| formula | space group | system | experiment | theory | remark | result |
|---|---|---|---|---|---|---|
| orthorhombic calcium orthogermanate | Pbam, No. 55 | in the Ca2SnO4 lattice | - | hybrid DFT (HSE06) | - | calculated E_g^dir 4.066 eV |
| orthorhombic Ba2 O3 Zn1 | Pnma, No. 62 | in the Sr2ZnO3 lattice | - | hybrid DFT (HSE06) | without LO-TO splitting | maximum zone-center phonon frequency (no LO-TO splitting) 565 cm^-1 |
| tetragonal Co1 Pd3 | P4/mmm, No. 123 | +2% biaxial strain parallel to (001) | unstrained Co1 Pd3 (alloy, Fm-3m): saturation moment per atom 0.85 μB (magnetic induction) | SOGGA | - | magnetic moment 0.75 μ_B/atom |
| W3Co | Pm-3n | - | - | DFT (r2SCAN) | - | atomic volume 14.7 Å^3/atom |
| rhombohedral La2 Mg1 O6 Si1 | R-3, No. 148 | - | - | PET-OMat-S (machine-learned potential) | - | frequency of the lowest Γ-point optical mode (negative values denote imaginary frequencies) 75.62 cm^-1; directionally averaged lattice thermal conductivity κ_L at 300 K 3.449 W/(m K); in-plane (⊥ c) lattice thermal conductivity at 300 K 3.221 W/(m K); c-axis component of the lattice thermal conductivity tensor at 300 K 3.905 W/(m K); average κ_L at 300 K (isotopically pure) 3.472 W/(m K) |
| orthorhombic Ag1 Au1 Cu1 Sb1 Te4 | P222, No. 16 | in the AgAuCuVTe4 lattice | - | DFT (PBEsol) | - | frequency of the lowest Γ-point optical mode (negative values denote imaginary frequencies) 29.89 cm^-1 |
| trigonal Ag3 Bi2 Ce1 | P-3m1, No. 164 | - | - | hybrid DFT (HSE06) | - | calculated band gap 0.00 eV |
| hexagonal hafnium disilicide | P6222, No. 180 | - | - | DFT (r2SCAN) | without LO-TO splitting | maximum zone-center phonon frequency (no LO-TO splitting) 353 cm^-1 |
| Ta4WRu | P4/mmm | - | - | DFT (PBEsol) | - | C33 362.5 GPa; C44 87.45 GPa; direction-averaged Drude plasma frequency 5.639 eV; Drude plasma frequency for light polarized in the basal plane 6.116 eV; c-axis Drude plasma frequency 4.539 eV; mean ρ_0 × λ over crystal directions 10.94 10⁻¹⁶ Ω m² |
| tetragonal Al1 Cu2 Ga1 Te4 | I-4, No. 82 | - | - | PBEsol+U | - | isotropic aggregate V_P 3.984 km/s; transverse wave speed c_T in a polycrystalline solid 2.133 km/s; θ_D^el 236.4 K |
| L12 Pt3Ni | - | under +6.75% shear between [110] and [001] | - | MACE-MPA-0 (machine-learned potential) | without LO-TO splitting | maximum zone-center phonon frequency (no LO-TO splitting) 208 cm^-1 |
| monoclinic Hg2 S1 Se1 Sn2 Te2 | Pm, No. 6 | - | - | rVV10 | - | atomic volume 29.0 Å^3/atom |
| trigonal S1 Sc2 | P-3m1, No. 164 | - | - | DFT (PBEsol) | - | atomic volume 20.0 Å^3/atom |
| tetragonal Ca2 Cd1 O4 Zn1 | I-42m, No. 121 | - | - | PET-OMat-S (machine-learned potential) | doubtful: it relaxed to a cell whose proportions differ from the given one's by over 8% | C44 32.69 GPa; isotropic Poisson ratio (VRH) 0.386; isotropic aggregate V_P 5.286 km/s; transverse wave speed c_T in a polycrystalline solid 2.276 km/s; θ_D^el 303.2 K |
| monoclinic As1 Au1 O5 Zr1 | C2/c, No. 15 | - | - | hybrid DFT (HSE06) | doubtful | harmonic mean of the directional hole effective masses 1.925 mₑ |
| triclinic Bi1 In1 O8 Ta2 | P-1, No. 2 | - | - | DFT (PBEsol) | without LO-TO splitting | maximum zone-center phonon frequency (no LO-TO splitting) 856 cm^-1 |
| triclinic Ba2 Lu1 O5 Y1 | P1, No. 1 | - | - | hybrid DFT (HSE06) | - | atomic volume 18.2 Å^3/atom |
| MgPbCdSnTe4 | P2/m | - | - | BLYP | - | calculated band gap 0.00 eV |
| rhombohedral Ba4 Se3 Te1 | R-3m, No. 166 | - | - | DFT (r2SCAN) | - | enthalpy of formation -2.31 eV/atom |
| rhombohedral Cs1 Se1 Te1 Y1 | R3m, No. 160 | - | - | DFT (PBEsol) | - | atomic volume 34.5 Å^3/atom |
| hexagonal Ga1 Pt1 Zr1 | P63/mmc, No. 194 | +1.5% strain along [11-20], no Poisson relaxation | - | PET-MAD-S 1.6 (machine-learned potential) | without LO-TO splitting | maximum zone-center phonon frequency (no LO-TO splitting) 250 cm^-1 |
| cubic Be1 Mg3 S4 | P-43m, No. 215 | - | - | DFT (PBEsol) | - | electron effective mass 0.27 mₑ |
| tetragonal Ir2 Ni1 Pt1 | I-4m2, No. 119 | - | - | DFT (LDA) | - | atomic volume 13.3 Å^3/atom |
| pyrite-type silica | - | under 1.5 GPa | SiO2 (P42/mnm) at ambient pressure: optical gap 8.75 eV (single crystal, 290 K, optical absorption threshold) | hybrid DFT (HSE06) | - | calculated E_g^dir 6.716 eV |